First-principles data

Crystal; Space group; System; Method; Result; experiment
CaAlTa2O6; Pmmm; -; r2SCANh; "calculated minimum direct band gap 0.97 eV; density 7.68 g cm⁻³; energy above the convex hull of competing phases 101 meV/atom"; -
Fe3VSeS3; Cc; -; r2SCAN+D4; calculated E_gap 0.32 eV; -
GaAlTeS; R3m; -; r2SCAN+rVV10; net magnetization 0.00 μB per atom; -
NaFeO2 (sodium ferrite); P31c; -; r2SCAN meta-GGA; "largest local moment 3.55 μB; μ0M 0.00 T; lowest energy among non-FM spin configurations, referenced to FM -356 meV per magnetic atom"; "NaFeO2 (R-3m): saturation moment per atom = 1.25 μB (in a saturating field, pulsed-field magnetization to 25 T); NaFeO2 (β, Pna21): ordered moment = 4.2 μB (for Fe, 290 K)"
YMnScS4; Imma; -; r2SCAN meta-GGA; "largest local moment 4.25 μB; μ0M 0.00 T; lowest energy among non-FM spin configurations, referenced to FM -6 meV per magnetic atom"; -
Ba2Fe3PdGe4; P42/mcm; (001)-oriented surface; r2SCAN meta-GGA; E_vac − EF 1.38 eV; -
In2HfTi2Mo4S14; P312; double counting: fixed, bands: pbesol, kelvin: 600; PBEsol+DMFT at 600 K with a fixed double counting; relative DMFT spectral weight of the magnetic ions at the poorer gap edge (taken as 0 for no gap or a gap set by a wide band) 0.00 %; -
CoS (cobalt monosulfide); F-43m; non-spin-polarized; r2SCAN meta-GGA; calculated E_gap 0.00 eV; -